r²SCAN run on InLa2RhZn [P21/m] finished: volume = 25.6 Å³ per atom
r²SCAN+rVV10 run on Ag5GaTe6 [C2/m] finished: volume = 24.5 Å³ per atom
r²SCAN+rVV10 run on AcBr8RbSn2 [P-1] finished: volume = 38.0 Å³ per atom
r²SCAN+rVV10 run on AtTe4V [P-1] finished: volume = 33.3 Å³ per atom
r²SCAN+U run on CsLiPuBr5 [C2/c] finished: volume = 39.1 Å³ per atom
r²SCAN run on YCo4B4 [P42/n] finished: volume = 10.0 Å³ per atom
r²SCAN run on Sc3ZnO [Pm-3m] finished: volume = 16.4 Å³ per atom
r²SCAN run on AgF6Li2Sc [R3] finished: volume = 11.8 Å³ per atom
r²SCAN run on Ga2MnTi5 [I4/mmm] finished: volume = 15.5 Å³ per atom
r²SCAN run on BiPd3Se [Imma] finished: volume = 19.6 Å³ per atom
r²SCAN run on Cr3Cu2NiSe8 [R-3m] finished: volume = 19.6 Å³ per atom
r²SCAN run on MoNiTi4 [P4/mmm] finished: volume = 15.3 Å³ per atom
r²SCAN+rVV10 run on Ca2EuSbBr3 [P4/mmm] finished: volume = 33.1 Å³ per atom
r²SCAN run on V4WPt5 [P4/mmm] finished: volume = 14.5 Å³ per atom
r²SCAN run on Co2GaInMn2Ni2 [P-4m2] finished: volume = 12.7 Å³ per atom
r²SCAN run on Al4CaNi2Y [Amm2] finished: volume = 18.1 Å³ per atom
r²SCAN run on Sr3Rh4Ga2 [C2/m] finished: volume = 22.2 Å³ per atom
r²SCAN run on Ge2Mn2U [I4/mmm] finished: volume = 18.2 Å³ per atom; vs experiment: volume 17.12 Å³/atom (diffraction)
r²SCAN run on Ta2VCo9 [P4/mmm] finished: volume = 11.5 Å³ per atom
r²SCAN run on Ba8RhAg2Au [P2/m] finished: volume = 48.3 Å³ per atom
r²SCAN run on Mg6RhIn [R-3m] finished: volume = 19.4 Å³ per atom
r²SCAN run on ScZr7 [Immm] finished: volume = 23.5 Å³ per atom
r²SCAN run on EuMnH5 [Pnma] finished: volume = 8.7 Å³ per atom
r²SCAN run on SrSnSi [C2/m] finished: volume = 28.4 Å³ per atom